Computed values

| Crystal | Space group | Case | Theory | Remark | Result | experiment |
|---|---|---|---|---|---|---|
| Mo<sub>2</sub>RhNi | Pmmn, #59 | +2.25% biaxial strain in (001), no Poisson relaxation | r2SCAN | - | density of states within about 0.2 eV of the Fermi level 0.667 states/eV per atom; energy relative to the unstrained cell 24.49 meV/atom; mean in-plane stress, positive in tension 12.37 GPa | - |
| HfCrAl<sub>6</sub> | P4/mmm, #123 | - | PBEsol | - | net magnetic moment 0.19 μB/atom | - |
| Mg<sub>2</sub>GeO<sub>4</sub> (magnesium orthogermanate) | I-42d, #122 | - | SevenNet-l3i5 (machine-learned potential) | - | elastic constant C44 60.23 GPa; Poisson's ratio (Hill average) 0.320 | - |
| BaCa3Mg4Sb4H4 | I4mm | - | r2SCAN | - | elastic constant C13 25.27 GPa; elastic constant C33 48.75 GPa; elastic constant C44 24.71 GPa; Poisson's ratio (Hill average) 0.241; longitudinal speed of sound in a polycrystal 4.254 km/s; transverse speed of sound in a polycrystal 2.485 km/s | - |
| Na2CdSTe | P3m1 | - | PBEsol+D3 | - | elastic Debye temperature 225.6 K | - |
| C<sub>4</sub>H<sub>7</sub>BrINS<sub>2</sub> | Cc, #9 | uniaxial strain ∥ [100]: -1.5% | rVV10 | - | volume 13.9 Å³/atom | unstrained C4H7BrINS2 (Cc): volume = 14.56 Å³/atom (293 K, diffraction) |
| MoCo<sub>4</sub>Al<sub>5</sub> | P4/mmm, #123 | (001) in-plane biaxial strain of +1.2% | PBEsol | - | density of states within about 0.2 eV of the Fermi level 0.669 states/eV per atom; energy relative to the unstrained cell 2.946 meV/atom; mean in-plane stress, positive in tension 3.351 GPa | - |
| Tl<sub>2</sub>FeFCl<sub>3</sub> | Immm, #71 | - | HSE06 | not the ground state | volume 25.1 Å³/atom | - |
| Ce<sub>2</sub>CN<sub>2</sub>O<sub>2</sub> | P-3m1, #164 | - | r2SCAN | - | volume 16.0 Å³/atom | - |
| BS | Fmm2 | on the lattice of BSe | HSE06+BSE | - | median energy of the optical transitions 6.227 eV | - |
| ordered W<sub>0.6</sub>Mo<sub>0.4</sub> | Fmmm, #69 | uniaxial ε_[001] = +1.5%, ε<sub>⊥</sub> = 0 | LDA | - | density of states within about 0.2 eV of the Fermi level 0.547 states/eV per atom; uniaxial stress, positive in tension 7.387 GPa | - |
| HfMoZr<sub>4</sub>N<sub>6</sub> | Pm, #6 | - | r2SCAN | - | density of states within about 0.4 eV of the Fermi level 0.315 states/eV per atom | - |